In the lab, unstrained PbTiO3 (P4mm) shows a volume of 12.62 Å³/atom (298 K, diffraction). We ran r²SCAN on tetragonal perovskite PbTiO3 (under biaxial strain of +1.5% in the (110) plane) and found that its volume is 13.3 Å³/atom.
We ran r²SCAN on CaMgTl2BrCl5 [P1] (at 4 GPa) and found that its volume is 24.9 Å³/atom.
We ran TM on Zr8In [I4/mmm] and found that its volume is 22.6 Å³/atom.
We ran r²SCAN on Ge2Si [Imma] and found that its volume is 21.8 Å³/atom.